{"formula": "K₂Li₂Se₄Zr", "sg": "C222, orthorhombic", "xc": "DFT (PBEsol)", "ΔH_f [eV atom⁻¹]": -1.3}
{"formula": "AlIn₃Sb₄", "sg": "P4̄m2, tetragonal", "xc": "r2SCAN meta-GGA", "ΔH_f [eV atom⁻¹]": -0.2}
{"formula": "TiTaGaC", "sg": "P-3m1", "case": "-3% biaxial strain in the (0001) plane", "xc": "HISS", "calculated energy gap [eV]": 0.0}
{"formula": "Ba3As2", "sg": "P-3m1", "xc": "r2SCAN meta-GGA", "calculated smallest direct gap [eV]": 0.772}
{"formula": "AsClSr₂", "sg": "R3̄m, rhombohedral", "xc": "PET-OMat-S (machine-learned potential)", "compression modulus [GPa]": 27}
{"formula": "BeCd₃Te₄", "sg": "Amm2, orthorhombic", "xc": "r2SCAN meta-GGA", "average volume per atom [A^3/atom]": 32}
{"formula": "MoO₈V₂", "sg": "Cmm2, orthorhombic", "case": "-2.25% uniaxial strain along [010]", "xc": "HSE06 hybrid DFT", "calculated smallest direct gap [eV]": 2.734}
{"formula": "CsH₅KNa₃", "sg": "Cm, monoclinic", "xc": "DFT (PBEsol)", "average electronic part of the relative permittivity": 3.178, "orientationally averaged refractive index in the long-wavelength limit": 1.783}
{"formula": "Al₂HgSe₂", "sg": "C2/m, monoclinic", "xc": "GW (G0W0@PBEsol)", "calculated energy gap [eV]": 1.9}
{"formula": "HfNiPtSi₂", "sg": "I4̄m2, tetragonal", "xc": "GAM", "DOS within ~0.2 eV of E_F [states/eV per atom]": 0.556, "Voigt–Reuss–Hill shear modulus [GPa]": 82.33, "E_VRH [GPa]": 218.8, "single-crystal elastic constant C11 [GPa]": 245.5, "single-crystal elastic constant C12 [GPa]": 202.3, "single-crystal elastic constant C13 [GPa]": 167.6}
{"formula": "AgRbSe", "sg": "P4/nmm, tetragonal", "case": "on the lattice of RbNaSe", "xc": "DFT-LDA", "calculated smallest direct gap [eV]": 0.268}
{"formula": "Al₂Ga₂P₃Sb", "sg": "Cmm2, orthorhombic", "xc": "HSE06 hybrid DFT", "average volume per atom [A^3/atom]": 22}
{"formula": "SiSrZn", "sg": "I4₁md, tetragonal", "xc": "OFR2", "remark": "doubtful: it includes the strain energy of another functional's geometry", "ΔH_f [eV atom⁻¹]": -0.4}
{"formula": "Ca₄S₇SeSn₂", "sg": "Pm, monoclinic", "xc": "DFT (PBEsol)", "remark": "without LO-TO splitting", "highest phonon wavenumber at q = 0 (without LO–TO splitting) [cm^-1]": 320}
{"formula": "AlGaN₄Y₂", "sg": "C2/m, monoclinic", "xc": "SCAN", "remark": "doubtful: it includes the strain energy of another functional's geometry", "ΔH_f [eV atom⁻¹]": -1.2}
{"formula": "brannerite-type copper metavanadate", "sg": "C2/m, monoclinic", "xc": "r2SCAN meta-GGA", "lattice parameter b [angstrom]": 3.502, "average nearest-neighbor distance at the 6-coordinate Cu site [angstrom]": 2.101}
{"formula": "cubic perovskite cesium magnesium chloride", "sg": "Pm3̄m, cubic", "xc": "BEEF-vdW", "compression modulus [GPa]": 29}
{"formula": "Ca₆OSn₂", "sg": "Fm3̄m, cubic", "xc": "HSE06 hybrid DFT", "remark": "without LO-TO splitting", "highest phonon wavenumber at q = 0 (without LO–TO splitting) [cm^-1]": 319}
{"formula": "InNiO₂", "sg": "C2/m, monoclinic", "xc": "vdW-DF-cx", "DOS within ~0.4 eV of E_F [states/eV per atom]": 0.571, "spin polarization ratio near the Fermi energy [%]": 49.69, "largest local magnetic moment (spin contribution) [μ_B]": 0.666}
{"formula": "zinc aluminate spinel", "sg": "Fd3̄m, cubic", "case": "-1% biaxial strain in the (001) plane", "xc": "DFT (PBEsol)", "average volume per atom [A^3/atom]": 9, "measured": "unstrained ZnAl2O4 (Fd-3m): volume 9.46 Å³/atom (diffraction)"}
{"formula": "BiCuO₄", "sg": "Cmmm, orthorhombic", "case": "+1% biaxial strain in the (001) plane", "xc": "r2SCAN meta-GGA", "remark": "without LO-TO splitting", "highest phonon wavenumber at q = 0 (without LO–TO splitting) [cm^-1]": 587}
{"formula": "WZr₄", "sg": "I4/m, tetragonal", "case": "on the lattice of Ta4W", "xc": "r2SCAN meta-GGA", "remark": "without LO-TO splitting", "highest phonon wavenumber at q = 0 (without LO–TO splitting) [cm^-1]": 238}
{"formula": "N₅Ti₂W₃", "sg": "P6̄m2, hexagonal", "xc": "SCAN", "DOS within ~0.2 eV of E_F [states/eV per atom]": 0.270}
{"formula": "ottemannite tin sesquisulfide", "case": "-0.5% biaxial strain in the (001) plane", "xc": "rVV10", "average volume per atom [A^3/atom]": 24, "measured": "unstrained Sn2S3 (Pnma): volume 23.34 Å³/atom (diffraction)"}